Formula  Symmetry  System  expt.  Theory  Remark  Magnetic moment per atom [μ_B/atom]
FeCu<sub>12</sub>In<sub>3</sub>  P4/mmm, #123  lattice fixed to that of FePt<sub>12</sub>In<sub>3</sub>  -  DFT (PBEsol)  -  0.18
MnNi<sub>2</sub>Sb  P4/mmm, #123  -  MnNi2Sb (Fm-3m): saturation moment per atom = 0.925 μB (low-temperature magnetization)  DFT (r2SCAN)  -  0.00
Co<sub>2</sub>Ag<sub>3</sub>Al<sub>3</sub>  P4/mmm, #123  -  -  vdW-DF-cx  -  0.09
Cr<sub>2</sub>NbVO<sub>8</sub>  P2/m, #10  -  -  AM05  -  0.50
CeLi<sub>2</sub>In  Fm-3m, #225  -  -  AM05+SOC  -  0.22
Mn2Ge  P63/mmc  -  -  WC  -  1.32
Fe<sub>3</sub>Co<sub>4</sub>Pd  Pm, #6  -  -  DFT (LDA)  -  1.85
MnPd<sub>11</sub>  Immm, #71  biaxial ε<sub>∥</sub> = -1.6%, (001) plane  -  DFT (r2SCAN)  not the ground state  0.64
MnAuSe<sub>4</sub>  P2/m, #10  up-up-down spin configuration  -  TM  -  0.12
Au2Mn  I4/mmm  -  saturation moment per atom = 1.16 μB (in a saturating field, field-induced ferromagnetic state, above 20 kOe)  DFT (r2SCAN)  -  1.40
rutile vanadium dioxide  P4<sub>2</sub>/mnm, #136  -  -  WC  -  0.33
U<sub>2</sub>Rh<sub>2</sub>Ga  P4/mbm, #127  -  -  rMS-RPBEl  -  0.49
KRbNaHoF<sub>6</sub>  P4/nmm, #129  -  -  PBEsol+SOC  -  0.39
ReCo<sub>2</sub>Si  Fm-3m, #225  -  -  hybrid DFT (HSE06)  -  1.24
Cr<sub>3</sub>NbHf<sub>2</sub>N<sub>6</sub>  P3m1, #156  under an applied pressure of 10 GPa  -  DFT (PBEsol)  -  0.57
epsilon-triiron nitride  -  parallel spins  Fe3N (P6322): saturation moment per atom = 1.51 μB (average per Fe atom)  vdW-DF2  -  1.55
Fe<sub>2</sub>Ni  Immm, #71  -  -  r2SCAN+SOC  -  2.09
VSn2S3Te2Se  Cm  -  -  DFT (LDA)  -  0.10
CrSeSO<sub>8</sub>  Cm, #8  -  -  HSE06+D3(BJ)  -  0.18
MnCo<sub>2</sub>Ge  Fm-3m, #225  +2% (111) biaxial strain, out-of-plane dimension fixed  unstrained MnCo2Ge (Fm-3m): saturation moment per atom = 1.27 μB (low temperature compared to Tc, SQUID magnetometry)  DFT (PBEsol)  -  1.25
cubic Laves phase PuPt<sub>2</sub>  -  -  -  hybrid DFT (HSE06)  -  1.74
NaFeAs<sub>2</sub>O<sub>6</sub>  R3, #146  -  -  DFT (PBEsol)  not the ground state  0.50
CrRh<sub>4</sub>  I4/m, #87  -  -  DFT (r2SCAN)  -  0.35
W<sub>4</sub>Fe  I4/m, #87  lattice fixed to that of Cr<sub>4</sub>Fe  -  DFT (r2SCAN)  -  0.36
Cr<sub>5</sub>Fe<sub>3</sub>  Cmmm, #65  -  -  PBEsol+SOC  -  0.67
BaNi4O7  P63/m  -  -  DFT (PBEsol)  -  0.32
MnPbSb<sub>2</sub>O<sub>8</sub>  Cmmm, #65  -  -  r2SCAN+rVV10  -  0.29
titanium(III) chloride  -  two-dimensional structure  -  DFT (LDA)  -  0.25
MnCo<sub>3</sub>Pd<sub>2</sub>Ni<sub>2</sub>  P-4m2, #115  -  -  DFT (PBEsol)  -  1.35
W2MnPtNi2  P4mm  -0.8% biaxial strain in the (100) plane  -  DFT (r2SCAN)  -  0.00
Cu<sub>6</sub>SiO<sub>8</sub>  F-43m, #216  -  -  DFT (PBEsol)  -  0.30
Co2NiGe  P4/mmm  -  -  HSEsol  -  1.08